Computed values

| Formula | Symmetry | System | observed | Theory | Remark | Result |
|---|---|---|---|---|---|---|
| BaPbCl4 | P4/mmm | (101) surface, 16.3 Å film | - | optB88-vdW | - | EA 3.75 eV |
| TaCo6Si6 | P6/mmm | - | - | DFT-PBEsol | - | B_0 236 GPa |
| Ga4Al3N7 | Cm | Zn substituting for Ga (site 4 of 4), 1 in 8 | - | DFT (r2SCAN) | - | lattice parameter a 13.76 Å; unit-cell parameter b 3.133 Å; c 7.707 Å; average distance from the dopant site to its 4 nearest neighbors 2.004 Å; ΔV_atom/V_atom 0.369 % |
| InAl2PSb2 | P3m1 | (11-20)-oriented surface, 4.3 Å slab | - | DFT (LDA) | - | IP 5.47 eV |
| V5Cr | Cmmm | Mn substituting for V (site 2 of 3), 20% Mn | - | AM05 | - | density of states N(E) averaged over approximately E_F ± 0.4 eV 0.972 states/eV per atom |
| Ti3Ta2Al2C3 | R-3m | point defect Al_Ti⁰ (6-fold site), 40-atom simulation cell, with respect to the elemental phases | - | PET-OMat-S (machine-learned potential) | - | defect formation energy 2.98 eV |
| CoIrSi4 | P4/mmm | point defect V_Ir⁰, 24-atom simulation cell, with respect to the elemental phases | - | DFT (r2SCAN) | - | defect formation energy 3.27 eV |
| Cs2NbSBr5 | I4mm | point defect V_Cs⁰, 36-atom simulation cell, with respect to the elemental phases | - | r2SCAN+D3(BJ)-ATM | - | defect formation energy 5.39 eV |
| Mg2HgSe3 | Cc | (010) surface, 6.4 Å film | - | r2SCAN+SOC | doubtful: it includes the strain energy of another functional's geometry | surface energy σ 0.40 J m⁻² |
| RuCo4Al2Si3 | Amm2 | - | - | DFT-PBEsol | - | magnetization M 0.22 μ_B/atom |
| Rb2Li2PbO4 | C2/m | (010) surface, 5.1 Å film | - | EV93 | - | vacuum work function 3.07 eV |
| LaPdGa2Si | Imm2 | - | - | DFT-PBEsol | - | density of states N(E) averaged over approximately E_F ± 0.2 eV 0.253 states/eV per atom |
| CuAsSe2 | Pnma | 2D sheet, 1-layer-thick film | - | r2SCAN+D3(BJ) | - | energy of cleavage 0.62 J m⁻² |
| Co2Si | Pnma | - | a = 4.906, b = 3.729, c = 7.09 Å (powder, Guinier X-ray diffraction, on the paper's own axes), density 7.28 g/cm³ (C37) | DFT-PBEsol | - | lattice parameter a 4.806 Å; unit-cell parameter b 3.670 Å; c 6.974 Å; D_calc 7.882 g/cm3; average nearest-neighbor distance ⟨d_NN⟩ 2.280 Å; mean bond length at the Si site for 10-fold coordination 2.376 Å |
| TiCu4 | Pnma | (001) surface, 6.4 Å film | - | DFT (r2SCAN) | - | average nearest-neighbor distance ⟨d_NN⟩ 2.494 Å; geometric slab thickness excluding atomic radii 5.082 Å; separation of the closest pair of atoms 2.460 Å |
| α-Sr2VO4 | I4/mmm | - | - | rev-vdW-DF2 | - | density of states N(E) averaged over approximately E_F ± 0.2 eV 0.332 states/eV per atom; spin polarization near the Fermi level 84.00 % |
| ordered Ga2.5Al1.5N3As | P3m1 | point defect S_As (next to 4 Ga), 1/6 substitution | - | hybrid DFT (HSE06) | - | substitution energy -2.37 eV |
| BaSr3Pd | Cmc2_1 | - | - | DFT-PBEsol | - | lattice parameter a 8.541 Å; unit-cell parameter b 14.95 Å; c 7.087 Å; D_calc 3.719 g/cm3; average nearest-neighbor distance ⟨d_NN⟩ 2.990 Å; separation of the closest pair of atoms 2.968 Å |
| ZrFe3B2 | P6/mmm | S substituting for B, 1 in 12 | - | MACE-MPA-0 (machine-learned potential) | doubtful: it relaxed to a cell whose proportions differ from the given one's by over 8% | substitution energy 0.36 eV |
| TiIrGe | Pnma | - | - | hybrid DFT (HSE06) | - | density of states N(E) averaged over approximately E_F ± 0.4 eV 0.509 states/eV per atom |
| ordered Hg0.4Zn0.6S0.8Se0.2 | Cm | point defect Cl_S (site 3 of 4), 1/20 substitution | - | optPBE-vdW | doubtful: it includes the strain energy of another functional's geometry | substitution energy 0.00 eV |
| B1 AlN | - | - | AlN (2H wurtzite, P63mc): band gap 6.3 eV (direct) | revTPSS | - | calculated largest energy gap near the Fermi level 4.865 eV; calculated E_LUMO − E_HOMO 4.865 eV |
| Y6P5Bi | C2/m | - | - | PET-OMAD-S (machine-learned potential) | - | heat of formation -1.53 eV/atom |
| Ga3AlNAs3 | Pmm2 | Ti substituting for Ga (site 3 of 3), 1 in 12 | - | DFT (r2SCAN) | - | lattice parameter a 3.791 Å; unit-cell parameter b 3.871 Å; c 10.38 Å; average distance from the dopant site to its 4 nearest neighbors 2.324 Å; ΔV_atom/V_atom -0.415 % |